Simulation summary

* CdO in F-43m: DFT (PBEsol) average volume per atom 16.1 Å3/atom; vs experimental value: CdO (Fm-3m): volume 12.94 Å³/atom (diffraction)
* CrBr3 in R-3: r²SCAN+rVV10 average volume per atom 26.5 Å3/atom; vs experimental value: volume 25.74 Å³/atom (diffraction)
* rock-salt RbF in No. 225: PET-MAD-S 1.6 (machine-learned potential) average volume per atom 22.2 Å3/atom; vs experimental value: volume 22.43 Å³/atom (diffraction)
* tetragonal FeCo3PdNi3 in No. 99: DFT (PBE) average volume per atom 11.6 Å3/atom
* monoclinic ScGa3Al2N6 in No. 8: DFT (r2SCAN) average volume per atom 11.6 Å3/atom
* monoclinic HgZn3Te2Se2 in No. 8: Stillinger-Weber (force field) average volume per atom 26.8 Å3/atom
* tetragonal Fe3PtPd2 in No. 123: PET-OMat-S (machine-learned potential) average volume per atom 13.9 Å3/atom
* orthorhombic W2MoSi6 in No. 21: DFT (PBEsol) average volume per atom 13.3 Å3/atom
* D019 MoCo3 in No. 194: DFT (PBE) average volume per atom 11.5 Å3/atom; vs experimental value: volume 11.69 Å³/atom (diffraction)
* cubic SrCa3 in No. 221: DFT (PBE) average volume per atom 45.2 Å3/atom
* trigonal Zn6As3BrCl2 in No. 157: DFT (r2SCAN) average volume per atom 24.7 Å3/atom
* monoclinic Sb4SeTe5 in No. 8: PET-OMat-S+D3(BJ) (machine-learned potential) average volume per atom 30.9 Å3/atom